{"formula": "KO₂ (potassium oxide)", "sg": "Immm", "xc": "r²SCAN", "bulk elastic modulus [GPa]": 28}
{"formula": "Ag1 Sb2 Te4", "sg": "R3̄m", "xc": "r2SCAN+rVV10", "formation enthalpy [eV/atom]": -0.1}
{"formula": "SrIn₂P₂ (strontium indium phosphide)", "sg": "P6₃/mmc", "xc": "r²SCAN", "net spin moment [μB per atom]": 0.0}
{"formula": "marcasite-type RuP₂", "sg": "Pnnm", "xc": "HSE", "V/N [Å3/atom]": 14, "observed": "volume = 14.42 Å³/atom (diffraction)"}
{"formula": "Gd2Fe2I", "sg": "P63/mmc", "xc": "r²SCAN", "formation enthalpy [eV/atom]": -0.4}
{"formula": "La₂AlTe (lanthanum aluminum telluride)", "sg": "Cmcm", "xc": "r2SCAN+rVV10", "remark": "the magnetic order is undecided", "largest site-resolved magnetic moment [μ_B]": 0.06, "saturation magnetisation μ_0M_s [T]": 0.02, "abs(P(EF)) [%]": 13}
{"formula": "MgRh2Si", "sg": "Fm-3m", "xc": "r²SCAN", "mass per unit volume [g/cm3]": 8.14, "signed distance to the hull of all other phases (positive above) [meV per atom]": -6, "atomization energy per atom [eV/atom]": 5.11, "electronic DOS g(EF) [per eV per atom]": 0.24}
{"formula": "Na2RuO3", "sg": "C2/m", "xc": "r²SCAN", "formation enthalpy [eV/atom]": -1.5}
{"formula": "B27 TiSi", "xc": "the RPA on the volume (on r2SCAN's orbitals)", "V0 (RPA) [Å3/atom]": 14.88}
{"formula": "4H-BaRuO₃", "sg": "P6₃/mmc", "xc": "r²SCAN", "largest site-resolved magnetic moment [μ_B]": 0.96, "saturation magnetisation μ_0M_s [T]": 0.00, "abs(P(EF)) [%]": 0.00, "energy gain of the FM state over the most stable alternative spin configuration [meV per magnetic atom]": -8, "observed": "BaRuO3 (3C cubic perovskite, Pm-3m): saturation moment per atom = 0.16 μB"}
{"formula": "YS₂ (yttrium sulfide)", "sg": "P2₁/c", "xc": "r2SCANh", "calculated bandgap [eV]": 1.2}
{"formula": "Ba₂CuS₃ (barium copper sulfide)", "sg": "Cmc2₁", "xc": "r²SCAN", "mass per unit volume [g/cm3]": 4.53, "signed distance to the hull of all other phases (positive above) [meV per atom]": 79, "electronic DOS g(EF) [per eV per atom]": 0.49}